Simulation summary

Y$_{4}$BS$_{3}$ (Cmmm) by PBEsol → D$_{calc}$ 4.77 g/cm3, formation energy with respect to competing phases 28 meV/atom, total DOS at the Fermi energy 0.31 per eV per atom
K2TlGdI6 (R3) by r2SCAN+rVV10, at 0 K, by one route → P$_{s}$ 0.8 μC/cm²
Os$_{2}$Ge$_{3}$ (Pbcn) by HSE06 → computed minimum direct band gap 1.28 eV
CaCdSi2P4 (C2) by r²SCAN → heat of formation -0.5 eV/atom
Sc$_{5}$Pd$_{4}$Si$_{6}$ (Immm) by anisotropic Eliashberg theory in r2SCAN → anisotropic Eliashberg T$_{c}$ (r2SCAN, with any spin-orbit correction) 0.0 K
SrCaYRuO$_{6}$ (Pc) by r²SCAN (remark: without scattering by spins) → lattice thermal conductivity along the a axis at 300 K from the Boltzmann transport equation with r2SCAN 2.67 W/m-K, phonon thermal conductivity along b at 300 K from r²SCAN Boltzmann transport calculations 2.76 W/m-K, c-axis κ$_{lat}$ at 300 K from first-principles Boltzmann transport (r²SCAN) 2.63 W/m-K, directionally averaged lattice thermal conductivity κ$_{l}$ at 300 K for a monoisotopic composition (Peierls–Boltzmann equation, r2SCAN) 2.77 W/m-K, r2SCAN Boltzmann-transport lattice thermal conductivity κ$_{l}$ along the best-conducting direction at 300 K 2.99 W/m-K
Bi$_{2}$GeTe$_{4}$ (R-3m) by r2SCAN+D4 → volume 33 Å^3/atom; vs lab value: volume 29.61 Å³/atom (diffraction)
Y$_{2}$FeCrO$_{6}$(010) (P2$_{1}$/c) by r2SCAN+U → surface formation energy 1.6 J/m²